Computed values

1. LiCu$_2$P$_2$ (I4/mmm, #139), S substitutional on P, dopant: S, 25%: PBEsol average DOS within approximately ±0.4 eV of the Fermi level 0.214 states/eV per atom
2. TaZrCN (P4/mmm, #123): PBEsol a-axis length 3.174 Å, c lattice constant 4.522 Å
3. GaAs(110), 8.2 Å thick: PBE electron affinity 3.88 eV [measured: electron affinity = 4.07 eV (single crystal, (110) face, photoelectric threshold minus gap)]
4. cubic ZnS(110), 15.4 Å thick: r2SCAN E$_{surf}$ 0.55 J m⁻²
5. ordered Sc$_{0.5}$In$_{0.5}$N(110) (P4/mmm, #123), 11.3 Å thick: LDA E$_{surf}$ 1.17 J m⁻²
6. ordered In$_{0.25}$Ga$_{0.75}$Se (Cm, #8): LDA directionally averaged hole effective mass (harmonic mean) 0.117 mₑ
7. MgSn3O4 (Pmm2): PBE+D3(BJ) V/N 17.2 Å^3/atom
8. SnSi$_2$ (Cm, #8), In substitutional on Sn (site 3 of 4), substitution level 1/12: r2SCAN ΔE$_{sub}$ 0.20 eV
9. Al$_5$InSb$_6$(10$\bar{1}$0) (P31m, #157), 6.5 Å thick: r2SCAN (remark: doubtful: it includes the strain energy of another functional's geometry) E$_{surf}$ 0.59 J m⁻²
10. SnSSe (P2$_1$/m, #11), 2D form, 1L: LDA electron affinity 5.55 eV
11. Na4 O8 S1 Se1 (F222): MACE-MPA-0 (machine-learned potential) bulk modulus B$_0$ 38 GPa
12. Hf$_5$ZrN$_6$(100) (C2/m, #12), 6.8 Å thick: PBEsol (remark: doubtful) vacuum work function 2.34 eV
13. AsSb$_3$Se$_3$Te$_3$ (Cm, #8): PBE+D3(BJ) a-axis length 7.081 Å, unit-cell parameter b 4.088 Å, c lattice constant 19.15 Å
14. LiSrSb(010) (Pnma, #62), 4.7 Å thick: PBE0@PBE calculated energy band gap 1.94 eV
15. CdMg2Zn2O5 (Cm): PBE enthalpy of formation -1.80 eV atom⁻¹
16. rutile (TiO$_2$), (100) surface, 9.2 Å thick: LDA electron affinity 5.65 eV [measured: TiO2 (rutile, P42/mnm): electron affinity = 4 eV (single crystal, vacuum-reduced n-type, derived using Au work function 4.9 eV, Au Schottky barrier height)]
17. δ-GaSe (P63mc), sheet, 2 layers: r2SCAN+D3(BJ) mean nearest-neighbor separation 2.443 Å, vertical height h between the lowest and highest atoms 12.77 Å, average interlayer spacing 8.023 Å
18. Cs$_2$CuF$_6$ (Fm$\bar{3}$m, #225), neutral missing Cs atom, periodic cell with 36 atoms: PBEsol average outward displacement of the defect's nearest neighbors 0.089 Å, maximum host-atom displacement 0.102 Å
19. ordered Si$_{0.5}$Ge$_{0.5}$(001) (Pmma, #51), 5.5 Å layer with hydrogen surface passivation: HSE06@PBE electron affinity 3.02 eV
20. WMoGe2Si2 (Cmmm), (100) surface, 9.3 Å film: PBE average DOS within approximately ±0.2 eV of the Fermi level 0.555 states/eV per atom
21. ZnSiN$_2$ (P3m1, #156): PBEsol min. optical phonon freq. at Γ (imag. as negative) 162.7 cm-1
22. LuNiP(110) (F$\bar{4}$3m, #216), 10.2 Å thick: PBEsol mean nearest-neighbor separation 2.430 Å, film thickness (nucleus to nucleus) 8.480 Å, shortest interatomic distance d$_{min}$ 2.344 Å
23. ordered W$_{0.75}$Mo$_{0.25}$SSe (Pmm2, #25), Cl substitutional on Se (site 1 of 2), substitution level 1/8: rev-vdW-DF2 ΔE$_{sub}$ 0.72 eV
24. SnSb (I-4m2): PBE V/N 29.1 Å^3/atom [measured: SnSb (Fm-3m): volume = 28.79 Å³/atom (diffraction)]
25. CO2, (0001) film, about 8 Å thick, with Se for the outermost O: PBE+D3(BJ) electron affinity 3.17 eV
26. hcp Au(0001), 12.0 Å thick: PBEsol vacuum work function 5.40 eV [measured: Au (Fm-3m): work function = 5.1 eV (approximate value)]
27. PtCu(100) (C2/m, #12), 10.6 Å thick: r2SCAN vacuum work function 4.75 eV
28. Au$_2$PbP$_2$ (Cmcm, #63): r2SCAN (remark: doubtful: it includes the strain energy of another functional's geometry) enthalpy of formation -0.18 eV atom⁻¹
29. K(001) (Im$\bar{3}$m, #229), 7.8 Å thick: AM05 (remark: doubtful) average DOS within approximately ±0.2 eV of the Fermi level 0.919 states/eV per atom
30. In2SeS (R3m), sheet, 2 layers: PBE+D3(BJ) (remark: doubtful) electron affinity 4.86 eV
31. ordered Ga$_{0.5}$Al$_{0.5}$P$_{0.5}$Sb$_{0.5}$(11$\bar{2}$0) (R3m, #160), 8.2 Å thick: PBEsol E$_{vac}$ − E$_{VBM}$ 5.03 eV
32. ordered K$_2$Se$_{0.75}$S$_{0.25}$ (Pm$\bar{3}$m, #221): PBE average high-frequency dielectric constant 3.255, directionally averaged long-wavelength refractive index 1.804, refractive index difference n$_e$ − n$_o$ 0.000